Calculated properties

Formula & Space group & Method & Result & measured \\
\hline
tetragonal palladium monoselenide & P4$_{2}$/mbc & HSE06+D3 & lattice constant a 11.482 angstrom; unit-cell parameter c 6.944 angstrom & a = 11.565, c = 6.998 Å \\
cubic trieuropium tetrasulfide & I$\bar{4}$3d & HSE06 & lattice constant a 8.566 angstrom & a = 8.537 Å (Th3P4 type) \\
beta-PbO2 & P42/mnm & r2SCAN & lattice constant a 4.999 angstrom; unit-cell parameter c 3.413 angstrom & a = 4.946, c = 3.379 Å (rutile) \\
orthorhombic Sr$_{2}$SnS$_{3}$F$_{2}$ & Pnma & optB86b-vdW & lattice constant a 5.930 angstrom; lattice parameter b 18.928 angstrom; unit-cell parameter c 5.917 angstrom & a = 5.936, b = 18.842, c = 5.949 Å (diffraction, on the paper's own axes) \\